Simulation summary

* MgLi2SnTe4 (space group No. 82): PBEsol K_0 25 GPa
* ruthenium aluminide (RuAl) (space group No. 166): PET-OMAD-S (machine-learned potential) K_0 205 GPa [measured: RuAl (Pm-3m): bulk modulus = 208 GPa (polycrystal, experimental column of Table 8)]